crystal	symmetry	system	theory	result	observed
Al2Se2Te	I41md	-1.5% uniaxial strain along [100]	LDA	calculated E_g (direct) 2.360 eV	-
Cu2HgZrSe2Te2	Fmm2	+1% biaxial strain in the (100) plane	LDA	calculated E_g (direct) 0.416 eV	-
RbSrIrH6	No. 216	-	PBEsol	calculated E_g (direct) 3.068 eV	-
alpha-silver gallium oxide	-	+3% uniaxial strain along [1-100]	M05-2X	calculated E_g (direct) 7.249 eV	unstrained AgGaO2 (Pna21): band gap = 2.2 eV (powder)
ordered MgSe0.5Te0.5	No. 166	at 2 GPa	HSE06	calculated E_g (direct) 2.144 eV	-
MgSiPAs	I212121	-	GW (G0W0 from r2SCAN)	calculated E_g (direct) 2.023 eV	-
GaAl2P3	No. 119	+2% biaxial strain in the (001) plane, other dimensions held	HSE06	calculated E_g (direct) 2.469 eV	-
SrPb4Se2S3	No. 71	-	GW (G0W0 from HSE06)	calculated E_g (direct) 1.566 eV	-
MgZn3O4	P-43m	at 4 GPa	PBEsol+D3(BJ)	calculated E_g (direct) 1.317 eV	Mg0.25Zn0.75O (alloy, wurtzite, P63mc): band gap = 3.8 eV (film, 300 K, optical absorption)
aluminum antimonide	-	+2% uniaxial strain along [110], other dimensions held	TASK	calculated E_g (direct) 2.677 eV	unstrained AlSb (zincblende, F-43m): smallest direct gap = 2.3 eV (295 K, critical point E0, electroreflectance)
pyrite-type zinc peroxide	-	+1% biaxial strain in the (110) plane, other dimensions held	GW (G0W0 from HSE06)	calculated E_g (direct) 5.632 eV	-
ordered Mg0.4Cd0.4Hg0.2S	No. 44	-	HSE06	calculated E_g (direct) 2.517 eV	-
Cd4Hg2Se2TeS3	C2	at 2 GPa	optB88-vdW	calculated E_g (direct) 0.208 eV	-
ordered AlP0.5As0.375Sb0.125	No. 156	-2.25% uniaxial strain along [11-20]	HSE06	calculated E_g (direct) 1.056 eV; ΔE vs. the undeformed cell 4.487 meV/atom; stress along the uniaxial loading direction (positive for tension) -2.865 GPa	-
Ti2Ge5C7	No. 160	-	WC	calculated E_g (direct) 1.443 eV	-
BaCaBi2O4I2	Amm2	+2% biaxial strain in the (001) plane	HSE06	calculated E_g (direct) 4.063 eV	-